Crystal, Space group, Case, Theory, Remark, Result, measured
MgGeN₂ (magnesium germanium nitride), No. 156, ε_biax = +1.6% in the (0001) plane, PET-MAD-S 1.6 (machine-learned potential), -, "energy relative to the unstrained cell 6.134 meV/atom; mean in-plane stress, positive in tension 4.963 GPa", -
BGa₂AlN₄, No. 111, -, PET-OMat-S (machine-learned potential), -, elastic constant C44 179.9 GPa; Poisson's ratio (Hill average) 0.227; Vickers hardness (empirical estimate) 21.13 GPa; longitudinal speed of sound in a polycrystal 8.965 km/s; transverse speed of sound in a polycrystal 5.329 km/s; elastic Debye temperature 820.1 K, -
ordered Ta₀.₅Nb₀.₅Mo, No. 10, -, optB88-vdW, -, volume 16.9 Å³/atom, -
BaGe (barium monogermanide), No. 63, -, PET-MAD-S 1.6 (machine-learned potential), -, volume 33.1 Å³/atom, volume 32.45 Å³/atom (diffraction)
wurtzite SiGe, P63mc, +1.2% biaxial strain in the (0001) plane, DFT-PBEsol, -, computed smallest direct gap 0.204 eV, -
luzonite-type Ga₀.₇₅Al₀.₂₅As, -, -, DFT (LDA), -, computed band gap 0.79 eV, "Ga0.75Al0.25As (alloy, F-43m): band gap 1.81 eV (film, 300 K, direct, reflectivity)"
LiAg2Ge, Fm-3m, on the lattice of LiCu2Ge, AM05, -, computed band gap 0.00 eV, -
antifluorite sodium selenide, -, ε_biax = +1% in the (001) plane, DFT-PBE, -, computed smallest direct gap 1.967 eV, -
In₄SbN₃, No. 215, -, DFT-PBE, doubtful: it includes the strain energy of another functional's geometry, energy of formation 0.28 eV/atom, -
ordered Hf₀.₅Ti₀.₅H₂, No. 123, -, PET-OMAD-S (machine-learned potential), doubtful: it relaxed to a cell whose proportions differ from the given one's by over 8%, shear modulus (Hill average) 17.60 GPa; Young's modulus (Hill average) 50.71 GPa; highest zone-centre vibration of the computed cell 1505 cm⁻¹; energy of mixing from TiH2 and HfH2 in the I4/mmm structure 3.761 meV/atom; Poisson's ratio (Hill average) 0.441; longitudinal speed of sound in a polycrystal 4.505 km/s, -
rock-salt SrS, Fm-3m, -, LDA (VWN), -, hole mass (harmonic mean over directions) 0.488 m_e, -
B2NAs, P-4m2, -1.5% uniaxial strain along [110], revPBE, -, volume 9.6 Å³/atom, -
TaVN, No. 156, at the lattice parameters of TaVC, DFT-PBEsol, -, mean distance to the nearest neighbour 2.064 Å; mean distance from the N site to its 6 nearest neighbours 2.087 Å, -
YSi₂ (yttrium disilicide), No. 191, -, DFT-PBEsol, -, density of states within about 0.2 eV of the Fermi level 0.602 states/eV per atom, -
ordered Rb₀.₇₅K₀.₂₅Br, No. 221, -, DFT-PBEsol, -, shear modulus (Hill average) 7.16 GPa; Young's modulus (Hill average) 18.41 GPa; highest zone-centre vibration of the computed cell 97.17 cm⁻¹; energy of mixing from KBr and RbBr in the Fm-3m structure 4.903 meV/atom; Poisson's ratio (Hill average) 0.285; longitudinal speed of sound in a polycrystal 2.700 km/s, -
WMoCSi, No. 156, -, PBE+SOC, -, volume 12.6 Å³/atom, -
hcp Hf, P63/mmc, -, DFT (r2SCAN), -, density of states within about 0.2 eV of the Fermi level 0.658 states/eV per atom; mean Fermi velocity 4.647 10⁵ m/s, -
zinc-blende GaAs, F-43m, at 6 GPa, GW (G0W0@PBEsol), -, computed smallest direct gap 1.977 eV, "GaAs (zincblende, F-43m) at ambient pressure: band gap 1.42 eV (300 K, spectroscopic ellipsometry)"
cubic indium phosphide, No. 216, -2.4% strain applied along the [110] axis, Vashishta (force field), -, volume 25.0 Å³/atom, unstrained InP (F-43m): volume 25.27 Å³/atom (diffraction)
2H-silicon carbide, No. 186, -, GW (G0W0@PBEsol), -, computed band gap 3.14 eV, band gap 3.2 eV (2H)
Mg4SiGe, P4/mmm, -, DFT-PBEsol, -, transverse speed of sound in a polycrystal 4.100 km/s; elastic Debye temperature 485.8 K, -
GaAl₂P₂As, No. 156, -, PBE0, -, computed band gap 2.81 eV, -
AgAl4, I4/m, on the lattice of CuAl4, DFT (r2SCAN), -, "resistivity times mean free path, ρλ (along c) 6.073 10⁻¹⁶ Ω m²", -
CdS (cadmium sulfide), No. 194, -, PBEsol on HSE06 bands + spin-orbit coupling, -, electron mobility at 300 K (mean over directions) 463.1 cm²/(V s); electron mobility at 300 K (in the basal plane) 469.9 cm²/(V s); electron mobility at 300 K (along c) 449.5 cm²/(V s), "CdS (P63mc): electron mobility 250 cm²/(V s) (295 K), electron mobility 265 cm²/(V s) (in the basal plane, 295 K, drift mobility, time of flight), electron mobility 0.034 m²/(V s) (300 K, pure)"